DFT-HSE06 run on Al2As2InSb [Cm, monoclinic] finished: volume = 26.6 Å³ per atom
r2SCAN+D3(BJ) run on C10H6N4O4 [Fmmm, orthorhombic], at 0.5 GPa finished: volume = 9.2 Å³ per atom; vs measured: C10H6N4O4 (Fmmm) at ambient pressure: volume = 9.86 Å³/atom (293 K, diffraction)